Computed values

## AlSiP (space group R3m)
HSE results
mean atomic volume: 20.5 Å³ per atom

## SrZnPF (space group P4/nmm)
HSE results
mean atomic volume: 18.4 Å³ per atom
expt.: volume 18.31 Å³/atom (diffraction)

## ThCr2Si2-type LaCo2Si2
r²SCAN results
mean atomic volume: 16.2 Å³ per atom
expt.: volume 16.27 Å³/atom (diffraction)

## CaZr4O9 (space group C2/m)
r²SCAN results
mean atomic volume: 12.4 Å³ per atom

## CaAgVO4 (space group Pnma)
r²SCAN results
mean atomic volume: 13.8 Å³ per atom
expt.: volume 13.83 Å³/atom (diffraction)

## dreyerite (BiVO4)
r²SCAN results
mean atomic volume: 14.3 Å³ per atom
expt.: volume 14.63 Å³/atom (diffraction)

## Zn3Al2Te6 (space group C2)
r2SCAN+rVV10 results
mean atomic volume: 29.6 Å³ per atom

## HfNi12Zn3 (space group P4/mmm)
r²SCAN results
mean atomic volume: 11.4 Å³ per atom

## SrPdGa3 (space group Cmcm)
r²SCAN results
mean atomic volume: 20.1 Å³ per atom

## InAl2As3 (space group P3m1)
r2SCANh results
mean atomic volume: 24.5 Å³ per atom

## NaBeSb (space group P63/mmc)
HSE results
mean atomic volume: 23.1 Å³ per atom
expt.: volume 23.10 Å³/atom (diffraction)

## SrV2O6 (space group Pbcn)
r²SCAN results
mean atomic volume: 12.3 Å³ per atom
expt.: SrV2O6 (Pnma): volume 12.49 Å³/atom (diffraction)

## Rb2AlH2F3 (space group Cmmm)
r²SCAN results
mean atomic volume: 18.0 Å³ per atom

## Mn3AlC (space group Pm-3m)
r²SCAN results
mean atomic volume: 12.4 Å³ per atom

## PdSnS (space group P213)
r²SCAN results
mean atomic volume: 19.6 Å³ per atom

## Hf2Pt3Zn (space group P4mm)
r²SCAN results
mean atomic volume: 17.1 Å³ per atom

## Cd17Tl2 (space group R-3m)
r²SCAN results
mean atomic volume: 23.6 Å³ per atom

## FeCo10B3 (space group Fm-3m)
r²SCAN results
mean atomic volume: 9.9 Å³ per atom

## Ti3ZnO (space group Cmcm)
r²SCAN results
mean atomic volume: 13.4 Å³ per atom

## tetragonal Gd2Mo3O12
r²SCAN results
mean atomic volume: 17.4 Å³ per atom
expt.: Gd2Mo3O12 (C2/c): volume 13.74 Å³/atom (300 K, diffraction)

## Mg4Mo2O9 (space group C2/c)
HSEsol results
mean atomic volume: 10.4 Å³ per atom

## KAu3Cd2 (space group Cmcm)
r²SCAN results
mean atomic volume: 25.0 Å³ per atom

## Cu2GaBS4 (space group I-4)
r2SCAN+rVV10 results
mean atomic volume: 16.1 Å³ per atom

## VMo2O6 (space group P42/mnm)
r2SCAN+U results
mean atomic volume: 11.0 Å³ per atom